First-principles data

| Formula | Symmetry | Case | Theory | Remark | Net magnetic moment [μB/atom] | measured |
|---|---|---|---|---|---|---|
| NiPdCoFe | Pmmm | uniaxial ε_[010] = +3%, ε$_⊥$ = 0 | r2SCAN meta-GGA | - | 1.47 | unstrained Fe0.25Co0.25Ni0.25Pd0.25 (alloy, Fm-3m): saturation moment per atom = 1.458 μB (50 K, isothermal magnetization curve) |
| CoAgNi | P3m1 | -1.5% uniaxial strain along [0001] | rev-vdW-DF2 | doubtful | 0.00 | - |
| Ga$_2$TiScO$_6$ | R3 | - | GGA-PBE | - | 0.10 | - |
| NiCuTlO$_2$ | Pnma | - | PBE+U | - | 0.40 | - |